Computed values

## CsKAgSb (space group No. 11)
DD-r²SCANH results
calculated band gap: 2.05 eV

## Sc2SbBi (space group P63/mmc), +1.5% biaxial strain in the (0001) plane, other dimensions held
WC results
calculated band gap: 0.00 eV

## SrAg<sub>2</sub>S<sub>2</sub> (space group No. 141), -2% uniaxial strain along [110]
M11-L results
calculated band gap: 2.33 eV

## Ga<sub>2</sub>Te<sub>5</sub> (space group No. 87)
HSE results
calculated band gap: 1.64 eV
lab value: Ga2Te5 (I4/m): smallest direct gap 1.36 eV (film, optical absorption corrected for scattering)